With HSE, we obtain for W2Sn2TeS7 (space group P1) (remark: doubtful: it includes the strain energy of another functional's geometry) an enthalpy of formation of -0.20 eV per atom.
With GGA-PBEsol, we obtain for orthorhombic CdMgBaPAs (space group Cmc2_1, orthorhombic) an enthalpy of formation of -0.72 eV per atom.
Calculations on RaMg2S3 (space group Immm) with HSE yield an enthalpy of formation of -1.77 eV per atom.
With HSE, we obtain for monoclinic Al2FeLiO6 (space group C2/m, monoclinic) (remark: not the ground state) an enthalpy of formation of -2.16 eV per atom.
Calculations on rhombohedral Ir6Nb7 (space group R-3m, rhombohedral) with r2SCAN+rVV10 yield an enthalpy of formation of -0.53 eV per atom.
With r²SCAN, we obtain for monoclinic Sn2Ni3Cu2 (space group Cm, monoclinic) an enthalpy of formation of 0.11 eV per atom.
Calculations on tetragonal Na2FrAsS4 (space group I-42m, tetragonal) with GGA-PBEsol yield an enthalpy of formation of -0.79 eV per atom.
Calculations on rhombohedral Cr3Ti3Si2 (space group R32, rhombohedral) with GGA-PBEsol yield an enthalpy of formation of -0.42 eV per atom.
Calculations on L12 Cu3Ag with rev-vdW-DF2 (remark: doubtful: it includes the strain energy of another functional's geometry) yield an enthalpy of formation of 0.08 eV per atom.
With r²SCAN, we obtain for Hf3Zr2C2N3 (space group I4mm) an enthalpy of formation of -1.65 eV per atom.
With r²SCAN, we obtain for tetragonal AgCu3Pt8 (space group P-4m2, tetragonal) (remark: doubtful: it includes the strain energy of another functional's geometry) an enthalpy of formation of 0.15 eV per atom.
With RPA@r2SCAN, we obtain for cubic Cr3Ge (space group Pm-3n, cubic) an enthalpy of formation of -0.14 eV per atom.
With PET-OMAD-S (machine-learned potential), we obtain for rhombohedral AlIn5AsP5 (space group R3, rhombohedral) an enthalpy of formation of -0.25 eV per atom.
Calculations on TiSi (space group Cmcm) with HSE (remark: doubtful: it includes the strain energy of another functional's geometry) yield an enthalpy of formation of -0.82 eV per atom. In experiments on TiSi (Pnma), the formation enthalpy is -143 kJ/mol, or -0.741 eV/atom (mass spectrometry).
With r²SCAN, we obtain for Co4SiGe (space group Pmn21) (remark: doubtful) an enthalpy of formation of -0.16 eV per atom.
Calculations on rhombohedral V2Pb2SrO8 (space group R-3m, rhombohedral) with GAM yield an enthalpy of formation of -1.95 eV per atom.